Task: estimate the r²SCAN+rVV10+SOC result for HfNi4Al3 [R-3m].
Answer: DOS near E_F (about ±0.4 eV) 0.492 states/eV per atom

Task: estimate the HISS result for Cd substituting for Mg in MgHfBi [I4/mmm] (25% Cd).
Answer: DOS near E_F (about ±0.4 eV) 0.336 states/eV per atom

Task: estimate the r2SCAN meta-GGA result for Ge substituting for Sb in CaCu2Sb2O4Se2 [C2/m] (1 in 8).
Answer: DOS near E_F (about ±0.4 eV) 0.302 states/eV per atom

Task: estimate the DFT (PBEsol) result for iridium substituting for manganese (Ir_Mn) in tau-manganese aluminum [P4/mmm] (substituted fraction x = 1/16).
Answer: DOS near E_F (about ±0.4 eV) 0.606 states/eV per atom, spin polarisation in the vicinity of the Fermi level -43.35 %, total magnetic moment per cell 33.77 Bohr magnetons and largest atomic spin magnetic moment 2.357 Bohr magnetons

Task: estimate the r2SCAN meta-GGA result for IrRuCo₂Ni₄Al₈ [Fmm2] (remark: doubtful: the average over energy may be far from the value at the Fermi level itself, and can even change the other way).
Answer: DOS near E_F (about ±0.4 eV) 0.333 states/eV per atom

Q: What does mBEEF give for ZrMoGe [Pnma]?
A: The DOS near E_F (about ±0.4 eV) is 0.447 states/eV per atom.

Q: What does DFT (PBEsol) give for the TiCu₂ (0 1 0) surface [Cmcm] (4.5 Å thick layer)?
A: The DOS near E_F (about ±0.4 eV) is 0.798 states/eV per atom.

Q: What does r2SCAN meta-GGA give for gold substituting for iridium (Au_Ir) (site 1 of 3) in Y₂Ir₄NiGa₃ [C222] (substituted fraction x = 1/12)?
A: The DOS near E_F (about ±0.4 eV) is 0.589 states/eV per atom.

Q: What does HSE06 hybrid DFT give for tricobalt boride [I4̄2m]?
A: The DOS near E_F (about ±0.4 eV) is 0.179 states/eV per atom, the spin polarisation in the vicinity of the Fermi level is 4.14 % and the largest atomic spin magnetic moment is 1.926 Bohr magnetons.
In the lab, Co3B (Pnma) shows an ordered moment of 1.116 μB (for Co, saturation magnetization).

Q: What does DFT (PBEsol) give for Pt₃AuB₄ [C222]?
A: The DOS near E_F (about ±0.4 eV) is 0.289 states/eV per atom.

Q: What does HISS give for neutral carbon in an interstitial position (Cᵢ) in MgTi₂Pt₂ [P4/mbm] (calculated in a cell of 30 atoms)?
A: The DOS near E_F (about ±0.4 eV) is 0.343 states/eV per atom.

Task: estimate the DFT (PBEsol) result for a neutral vacancy on the gold sublattice (V_Au) (site 1 of 3) in Au₈Al [C2/m] (calculated in a cell of 27 atoms).
Answer: DOS near E_F (about ±0.4 eV) 0.321 states/eV per atom

Task: estimate the r²SCAN+D3(BJ) result for a neutral vacancy on the calcium sublattice (V_Ca) in CaLa₂Zn [P4/mmm] (calculated in a cell of 32 atoms).
Answer: DOS near E_F (about ±0.4 eV) 1.081 states/eV per atom

Q: What does DFT-LDA give for molybdenum substituting for tantalum (Mo_Ta) in TaRu₃B [Pm3̄m] (substituted fraction x = 1/8)?
A: The DOS near E_F (about ±0.4 eV) is 0.348 states/eV per atom.

Q: What does r²SCAN+D3(BJ) give for Bi substituting for V (site 2 of 2) in Mo2V2S3Se5 [Pm] (1 in 4)?
A: The DOS near E_F (about ±0.4 eV) is 0.369 states/eV per atom, the spin polarisation in the vicinity of the Fermi level is -5.81 % and the largest atomic spin magnetic moment is 1.066 Bohr magnetons.

Q: What does HSE06 hybrid DFT give for lithium substituting for copper (Li_Cu) (site 1 of 2) in Ag₃Cu₄ [R3] (with 12.5% lithium) (remark: doubtful: the k-mesh, or the interpolation on it, may be too coarse)?
A: The DOS near E_F (about ±0.4 eV) is 0.244 states/eV per atom.

Q: What does vdW-DF give for V₂MoFe [Pmma] (remark: doubtful)?
A: The DOS near E_F (about ±0.4 eV) is 0.899 states/eV per atom, the spin polarisation in the vicinity of the Fermi level is 17.67 % and the largest atomic spin magnetic moment is 1.187 Bohr magnetons.

Task: estimate the DFT-LDA result for cubic titanium trifluoride.
Answer: DOS near E_F (about ±0.4 eV) 0.608 states/eV per atom, spin polarisation in the vicinity of the Fermi level 71.07 % and largest atomic spin magnetic moment 0.814 Bohr magnetons

Q: What does BLYP give for calcium substituting for strontium (Ca_Sr) in SrMgPtGa₂ [C2] (substituted fraction x = 1/5)?
A: The DOS near E_F (about ±0.4 eV) is 0.490 states/eV per atom.

Task: estimate the DFT (PBEsol) result for zinc substituting for platinum (Zn_Pt) (next to 3 Ga, 4 Pt and 4 Y) in Y₂Pt₄InGa [P3̄m1] (with 6.25% zinc).
Answer: DOS near E_F (about ±0.4 eV) 0.485 states/eV per atom

Task: estimate the r2SCAN meta-GGA result for NiPdAu₄Sn₈ [C2/m].
Answer: DOS near E_F (about ±0.4 eV) 0.399 states/eV per atom and PdAu₂Sn₄–NiAu₂Sn₄ mixing energy (R3̄m endmembers as reference) 1.124 meV/atom

Task: estimate the r²SCAN+rVV10+SOC result for Ti₅Al₂CN₂ [R3̄m].
Answer: DOS near E_F (about ±0.4 eV) 0.426 states/eV per atom

Q: What does HSE12s give for gallium substituting for indium (Ga_In) in Ba₄ZnIn₂ [I4/mmm] (substituted fraction x = 1/8)?
A: The DOS near E_F (about ±0.4 eV) is 0.845 states/eV per atom.

Task: estimate the r2SCAN meta-GGA result for lead substituting for mercury (Pb_Hg) in TaHg₃ [Pm3̄m] (with 8.33% lead).
Answer: DOS near E_F (about ±0.4 eV) 0.318 states/eV per atom